Task: estimate the an optimally tuned hybrid (PBE-based) result for SrCdSnSe<sub>4</sub> (Ama2).
Answer: tuned share of exact exchange at short range 33.1 % and spread of the Wannier function that it's tuned on 2.47 Å²

Q: What does r2SCANh give for anatase titanium dioxide (I4<sub>1</sub>/amd)?
A: The calculated least direct gap is 3.74 eV, the density is 3.91 g/cm³ and the energy above competing phases is -156 meV/atom.
In the lab, TiO2 (I41/amd) shows a smallest direct gap of 3.5 eV (anatase) and a density of 3.9 g/cm³ (anatase).

Task: estimate the rev-vdW-DF2 result for AuSCl (P21/c).
Answer: calculated band gap 1.21 eV

Q: What does HSEsol give for Na2HgGeTe4 (I-42m)?
A: The volume is 29.0 Å³/atom.

Task: estimate the r2SCAN meta-GGA result for AgAl<sub>3</sub>As<sub>2</sub>Te<sub>2</sub> (P-4m2).
Answer: density 4.64 g/cm³, energy above competing phases 34 meV/atom and cohesive energy 3.49 eV/atom

Task: estimate the rev-vdW-DF2 result for titanium disulfide (R-3m).
Answer: volume 20.7 Å³/atom
Experiment gives TiS2 (C2/m) a volume of 39.12 Å³/atom (diffraction).

Q: What does G0W0 from r2SCAN (with r2SCAN's spin-orbit coupling added) give for Hf<sub>3</sub>MoN<sub>6</sub> (Cmc2<sub>1</sub>)?
A: The calculated least direct gap by G0W0 with spin-orbit coupling is 2.75 eV and the calculated excess of the least direct gap over the band gap by G0W0 with spin-orbit coupling is 0.28 eV.

Task: estimate the r2SCAN meta-GGA result for AlCr<sub>4</sub>S<sub>8</sub> (F-43m).
Answer: net magnetic moment 0.85 μB/atom

Q: What does Boltzmann equation in r2SCAN+U give for Cr<sub>2</sub>O<sub>3</sub>(PO<sub>4</sub>) (P2<sub>1</sub>)?
A: The share of the lattice thermal conductivity that is tunnelling between modes at 300 K by the Boltzmann equation in r2SCAN+U is 13.02 % and the mean width of the phonons, as a share of their frequency, at 300 K by the Boltzmann equation in r2SCAN+U is 2.21 %.

Q: What does r2SCAN meta-GGA give for triclinic nickel metavanadate?
A: The density is 4.42 g/cm³, the energy above competing phases is -5 meV/atom and the cohesive energy is 5.69 eV/atom.

Task: estimate the r2SCAN meta-GGA result for Li<sub>4</sub>Ta<sub>3</sub>TeO<sub>12</sub> (P1).
Answer: bulk modulus 130 GPa

Q: What does r2SCAN+U give for BiFeO<sub>4</sub> (I4<sub>1</sub>md)?
A: The free path beyond which half of the heat is carried at 300 K by the Boltzmann equation in r2SCAN+U is 49.4 nm and the share of the heat-carrying phonons' scattering that is by four-phonon collisions at 300 K by the Boltzmann equation in r2SCAN+U is 3.8 %.